At the SevenNet-l3i5 (machine-learned potential) level, orthorhombic NiRuGe₂ (No. 31) shows a lowest ω_opt(Γ) (< 0 if imaginary) of 94.37 cm^-1.
According to PBE+SOC, monoclinic Sc₂GaSbSeTe₅ (No. 6) (remark: doubtful: it includes the strain energy of another functional's geometry) has a ΔHf of -0.72 eV per atom.
According to PBEsol, TaAs2 (C2/m) has a cell parameter a of 9.345 Å, a cell parameter along the b axis of 3.373 Å, a lattice constant c of 7.753 Å and a β angle of the conventional unit cell of 119.7 degrees. Experiment gives it a = 9.337, b = 3.385, c = 7.771 Å (monoclinic OsGe2-type, C2/m setting, powder XRD, on the paper's own axes).
At the LDA level, hexagonal Ni₆PGa₂ (No. 189) shows an electronic density of states near the Fermi level (within about 0.4 eV) of 0.443 states/eV per atom.
At the PBEsol level, neutral fluorine in an interstitial position (Fᵢ) in monoclinic Al₃In₅P₂Sb₆ (No. 6) (32-atom cell, chemical potentials of the pure elements) shows a formation enthalpy of -2.70 eV.
At the PBE level, a neutral N vacancy (next to 3 Si) in Ge3Si3N8 (R3) (28-atom cell) shows a mean outward relaxation of the nearest neighbours around the defect of 0.009 Å and a maximum host-atom displacement of 0.127 Å.
At the HSE06@PBE level, AlGaN2 (P3m1) shows a calculated widest gap in the density of states around EF of 3.991 eV and a calculated gap between the highest occupied and lowest unoccupied levels of 3.991 eV.
According to PBE+rVV10L, the (001) surface of Li4RhH4 (I4/m) (8.1 Å film) has an electronic density of states near the Fermi level (within about 0.2 eV) of 0.178 states/eV per atom.
At the PBE level, monoclinic PtNiCo₄Fe₆ (No. 12) shows a V/N of 12.1 Å^3/atom.
At the PBEsol level, monoclinic Hf₂Y₂O₇ (No. 12) shows a calculated widest gap in the density of states around EF of 4.328 eV and a calculated gap between the highest occupied and lowest unoccupied levels of 4.328 eV.
According to PBEsol, the neutral chlorine vacancy (V_Cl) in orthorhombic PbFCl (No. 59) (24-atom simulation cell, -2% equibiaxial strain parallel to (100)) has a calculated widest gap in the density of states around EF of 2.971 eV and a calculated gap between the highest occupied and lowest unoccupied levels of 0.229 eV. In the lab, undoped PbFCl (P4/nmm) shows an optical gap of 4.59 eV (single crystal, transmission edge).
According to revTPSS, δ-TiH2 (Fm-3m) has an electronic density of states near the Fermi level (within about 0.4 eV) of 0.466 states/eV per atom.
At the r²SCAN+D4 level, a sheet of gamma-GaSe (R3m) (3 layers) shows an energy of cleavage of 0.24 J/m2.
According to PBE, a (110)-oriented slab of ZnTe (~9 Å thick, outermost Te replaced by O) has an average distance from each atom to its closest neighbor of 2.184 Å, an out-of-plane distance between the outermost atoms of 4.828 Å and a minimum distance d_min from a substitution site to any atom in the rest of the slab of 1.911 Å.
At the HSE06@PBE level, a 2D form of orthorhombic Sb₂Se₃ (No. 62) (1-layer-thick film) shows an ionization energy of 5.54 eV. Measurements on Sb2Se3 (orthorhombic, Pbnm setting, Pnma) find an ionisation energy of 5.13 eV ((100) face, XPS valence band edge and secondary electron cut-off).
According to PBE, germanium substituting for manganese (Ge_Mn) in cubic AlMn₃Ir₄ (No. 229) (site fraction 1/12) has an electronic density of states near the Fermi level (within about 0.4 eV) of 0.559 states/eV per atom, a spin polarization around the Fermi energy of 68.14 %, a total spin magnetic moment of the cell of 44.8 Bohr magnetons and a maximum spin magnetic moment on a single atom of 3.452 Bohr magnetons.
At the CHGNet 0.3.0 (machine-learned potential) level, tetragonal WMoO₆ (No. 123) shows a mixing energy relative to WO₃ and MoO₃ in the Pm3̄m structure of -5.632 meV atom⁻¹.
At the PBEsol level, Na6ZnSe2S2 (Cmc21) shows a V/N of 22.6 Å^3/atom.
According to SevenNet-l3i5 (machine-learned potential), arsenic substituting for sulfur (As_S) (site 1 of 3) in trigonal WNbS₃Te (No. 156) (site fraction 1/12) (remark: doubtful: it includes the strain energy of another functional's geometry) has a substitutional energy of 1.34 eV.
According to PBE0@PBE, a (112̄0)-oriented slab of MgCsCl₃ (thickness t ≈ 7 Å (ordered-cell indices), H substitution at the outermost Cl sites) has an electron affinity χ of 0.68 eV.
At the PBEsol+D3(BJ) level, the (001) surface of SrCaGe (Pnma) (13.8 Å film) (remark: doubtful: it includes the strain energy of another functional's geometry) shows a surface energy per unit area of 1.03 J/m2.
According to B3LYP, triclinic SnSiGeO₆ (No. 1) (remark: doubtful: it includes the strain energy of another functional's geometry) has a mixing energy relative to SnSi₂O₆ and SnGe₂O₆ in the C2 structure of 4.603 meV atom⁻¹.
At the HSE06@PBE level, a sheet of Hf3ZrSe8 (P2/m) (2 layers) shows a calculated energy band gap of 1.12 eV.
According to PBE+D4, the (001) surface plane of tetragonal AgLi (No. 141) (6.0 Å slab) (remark: doubtful) has an electronic density of states near the Fermi level (within about 0.2 eV) of 0.377 states/eV per atom.